AM05 run on trigonal ordered In0.5Al0.5N (P3m1, No. 156), +1.5% biaxial strain in the (0001) plane, other dimensions held finished: directional harmonic mean hole mass ⟨1/mh*⟩⁻¹ = 0.376 m_0
rev-vdW-DF2 run on CdI2-type iron(II) bromide, -1% uniaxial strain along [11-20] finished: unit-cell edge length a = 3.672 Å, c lattice constant = 6.230 Å, ρ = 4.955 g/cm^3, avg. NN distance rNN = 2.596 Å, minimum first-shell distance around Fe = 2.596 Å, longest Fe–neighbour distance in the first coordination sphere = 2.606 Å [experimental value: unstrained FeBr2 (CdI2 type, P-3m1): a = 3.772 Å, density = 4.64 g/cm³]
LAK run on monoclinic CoNiAl2 (Pm, No. 6) finished: magnetic moment per atom = 0.3 μB/atom
MACE-MPA-0 (machine-learned potential) run on MgO2 (I41/amd) finished: E_form = -1.2 eV per atom [experimental value: MgO2 (Pa-3): formation enthalpy = -148.9 kcal/mol (298 K)]
B3LYP run on cubic BaTiO3 (Pm-3m), +2% biaxial strain in the (001) plane, other dimensions held finished: calculated band gap = 3.2 eV [experimental value: unstrained BaTiO3 (Pm-3m): band gap = 3.41 eV (thermal gap from high-temperature equilibrium conductivity (above 600 C), conductivity minimum vs PO2)]
DFT (PBEsol) run on hexagonal InCu2 (P6/mmm, No. 191), on the lattice of LaCu2 finished: calculated band gap = 0.0 eV
r2SCAN meta-GGA run on PbSnGeTe4, nanosheet (remark: doubtful) finished: work function φ = 5.3 eV
DFT-LDA run on orthorhombic ScTaCd2As2 (F222, No. 22), on the lattice of ScTaGa2As2 finished: N(E) within ~0.2 eV of EF = 0.688 states/eV per atom
SCAN run on δ-AuSn (P63/mmc) finished: N(E) within ~0.2 eV of EF = 0.306 states/eV per atom, Fermi velocity averaged over the Fermi surface = 11.67 10⁵ m/s
PET-OMat-S (machine-learned potential) run on rock-salt lead telluride (Fm-3m, No. 225) finished: GH = 17.64 GPa, Hill-averaged Young's modulus = 45.68 GPa, second-order elastic constant C11 = 89.73 GPa, second-order elastic constant C12 = 10.73 GPa, second-order elastic constant C44 = 9.58 GPa, Poisson's ratio νH in the Hill approximation = 0.295 [experimental value: shear modulus = 22.6 GPa, Young's modulus = 56.9 GPa, C11 = 107.2 GPa (altaite, 298 K), C12 = 7.7 GPa (altaite, 298 K), C44 = 13.4 GPa (300 K), Poisson's ratio = 0.26]
revTPSS run on CoNi (R-3m) finished: magnetic moment per atom = 1.1 μB/atom [experimental value: Co0.5Ni0.5 (alloy, fcc, Fm-3m): saturation moment per atom = 1.173 μB (298 K)]
DFT (PBEsol) run on Sn6O (P-31m), at 8 GPa finished: relative volume change = -9.837 %
GFN1-xTB (tight binding) run on wurtzite indium nitride (P63mc, No. 186), -2.25% biaxial strain in the (11-20) plane finished: strain energy per atom = 7.154 meV per atom, half-trace of the in-plane stress tensor (compression negative) = -2.962 GPa
Stillinger-Weber (force field) run on monoclinic Cd4S2SeTe (Cm, No. 8), -1.5% uniaxial strain along [010] finished: strain energy per atom = 1.514 meV per atom, applied uniaxial stress (σ > 0 for tension) = -1.184 GPa
GFN1-xTB (tight binding) run on rhombohedral gallium phosphide (R-3m, No. 166) finished: cell volume per atom = 24 Å3/atom [experimental value: GaP (F-43m): volume = 20.24 Å³/atom (diffraction)]
PET-OMat-S (machine-learned potential) run on tetragonal MgAg6 (I4/mmm, No. 139), -0.5% uniaxial strain along [100] finished: cell volume per atom = 18 Å3/atom
PET-MAD-S 1.6 (machine-learned potential) run on rhombohedral ordered Hf0.75Ti0.25N (R-3m, No. 166), +2.4% biaxial strain in the (10-10) plane finished: strain energy per atom = 16.29 meV per atom, half-trace of the in-plane stress tensor (compression negative) = 9.629 GPa
SevenNet-l3i5 (machine-learned potential) run on orthorhombic PdNiGeSi (Pmn21, No. 31) finished: E_form = -0.4 eV per atom
PBE+D3(BJ) run on trigonal TiSn2S3Se3 (P3m1, No. 156), +1.6% biaxial strain in the (0001) plane finished: cell volume per atom = 23 Å3/atom
DFT (PBE) run on monoclinic Fe4IrPb7 (Cm, No. 8) finished: E_form = 0.3 eV per atom
r2SCAN meta-GGA run on ramsdellite manganese dioxide (Pnma, No. 62), +3% biaxial strain in the (001) plane finished: largest single-site spin moment (m_max) = 2.829 Bohr magnetons [experimental value: unstrained MnO2 (rutile, P42/mnm): ordered moment = 2.34 μB (for Mn, neutron scattering)]
PET-OMat-S (machine-learned potential) run on orthorhombic Ta2Nb3CN4 (Amm2, No. 38) finished: lowest optical-branch frequency at the BZ center (negative for an imaginary mode) = 100.4 cm⁻¹
DFT-LDA run on hexagonal TiMoN2 (P63/mmc, No. 194), on the lattice of WMoN2 finished: avg. NN distance rNN = 2.149 Å, mean Ti-site bond distance (CN = 6) = 2.185 Å
DFT (PBEsol) run on GeZrO4 (Cmmm) (remark: doubtful; without LO-TO splitting) finished: highest optical phonon frequency at Γ = 781 cm⁻¹ [experimental value: GeZrO4 (I41/a): highest zone-centre phonon = 802 cm⁻¹ (powder, Raman spectroscopy)]
SevenNet-0 (machine-learned potential) run on rhombohedral La3ScO6 (R-3, No. 148) finished: E_form = -3.5 eV per atom
SCAN run on rhombohedral ordered Sn0.25Si0.75 (R3m, No. 160), +3% uniaxial strain along [0001], other dimensions held finished: strain energy per atom = 10.71 meV per atom, applied uniaxial stress (σ > 0 for tension) = 4.827 GPa
DFT (PBEsol) run on SiO2 (P212121) (remark: without LO-TO splitting) finished: highest optical phonon frequency at Γ = 1184 cm⁻¹ [experimental value: SiO2 (P42/mnm): highest zone-centre phonon = 966.2 cm⁻¹ (Raman)]
PBEsol+U run on FeTa2O6 (P42/mnm), spins ferromagnetic finished: calculated band gap = 1.1 eV
PBE+D3(BJ) run on orthorhombic Li3AgAuCl5 (Imm2, No. 44) finished: ρ = 4.549 g/cm^3, avg. NN distance rNN = 2.510 Å, unit-cell edge length a = 3.651 Å, unit-cell parameter b = 5.029 Å, c lattice constant = 20.00 Å, average distance from the Cl site to the atoms in its nearest-neighbour shell = 2.544 Å
DFT (PBE) run on TiV2NbO8 (C2/m), +2.4% biaxial strain in the (010) plane, other dimensions held finished: avg. NN distance rNN = 1.974 Å, minimum first-shell distance around O = 1.965 Å, longest O–neighbour distance in the first coordination sphere = 2.083 Å
DFT-LDA run on tetragonal hafnium oxide finished: E_form = -4.1 eV per atom [experimental value: HfO2 (monoclinic, P21/c): formation enthalpy = -1144.7 kJ/mol (298 K)]
PBE+U run on cubic rubidium manganese fluoride, +2% biaxial strain in the (001) plane finished: largest single-site spin moment (m_max) = 4.564 Bohr magnetons, strain energy per atom = 3.734 meV per atom, half-trace of the in-plane stress tensor (compression negative) = 2.124 GPa